DFT results

- Ta3SnS6 [P63/mcm]: MACE-MPA-0 (machine-learned potential) heat of formation -1.03 eV/atom
- VTa<sub>3</sub>O<sub>10</sub> [Pm, #6], biaxial ε<sub>∥</sub> = +1.5%, (100) plane: PBEsol a 3.856 Å, b-axis lattice constant 3.840 Å, lattice constant c 12.88 Å, density 6.563 g/cc, mean distance to the closest neighbouring atom 1.870 Å, d<sub>max</sub> from Ta to its first coordination shell 2.293 Å
- hexagonal CsMgCl3 [P63/mmc], -3% biaxial strain in the (0001) plane: PBE strain along the (0001) plane normal 0.524 %
- fluorite-type magnesium difluoride, uniaxial strain ε = -3% along [110]: rSCAN frequency of the lowest Γ-point optical mode (negative values denote imaginary frequencies) 216.7 cm⁻¹
- AlGaIn2O6 [P-6m2, #187]: PBEsol (remark: without LO-TO splitting) highest phonon wavenumber at q = 0 (without LO–TO splitting) 717 cm⁻¹
- AuSn4 [Ccce]: PET-MAD-S 1.6 (machine-learned potential) heat of formation 0.03 eV/atom [expt.: AuSn4 (η, Aea2): formation enthalpy = -38.7 kJ/mol (273 K)]
- Co<sub>5</sub>Fe<sub>3</sub> [Pmm2, #25], uniaxial strain ε = +1.5% along [001]: PBE net magnetization 2.10 μB/atom
- CdTe (cadmium(II) telluride): MACE-MPA-0+D3(BJ) (machine-learned potential) cell volume per atom 35.1 Å3/atom [expt.: volume = 34.01 Å³/atom (diffraction)]
- diaboleite (H<sub>4</sub>Pb<sub>2</sub>CuO<sub>4</sub>Cl<sub>2</sub>), biaxial ε<sub>∥</sub> = +2%, (001) plane: PBEsol net magnetization 0.08 μB/atom
- LaSi<sub>2</sub>TaO<sub>8</sub> [I-4m2, #119]: revPBE theoretical smallest valence-to-conduction band gap at the same k-point 3.037 eV
- SnZnPAs [Pmm2, #25], uniaxial strain ε = +1% along [010]: rev-vdW-DF2 cell volume per atom 25.0 Å3/atom
- WOTe [P-6m2, #187], using the WOSe cell parameters: rev-vdW-DF2 (remark: doubtful: differences from other cells or methods may come from unequal k-meshes, smearings or other settings; without LO-TO splitting) highest phonon wavenumber at q = 0 (without LO–TO splitting) 675 cm⁻¹
- BiS<sub>2</sub> (bismuth disulfide) [C2/m, #12]: PBEsol a 15.76 Å, b-axis lattice constant 3.993 Å, lattice constant c 11.21 Å, density 6.526 g/cc, mean distance to the closest neighbouring atom 2.454 Å, cell angle beta (conventional cell) 128.0 deg
- GeSi7 [Amm2], at 6 GPa: PBEsol d<sub>max</sub> from Si to its first coordination shell 2.343 Å, change in cell volume -5.664 %
- PbNb<sub>2</sub>O<sub>6</sub> (lead niobate) [R3, #146]: WC (remark: doubtful: it includes the strain energy of another functional's geometry) heat of formation -2.44 eV/atom
- TaFe3 [Fm-3m]: WC theoretical energy gap 0.00 eV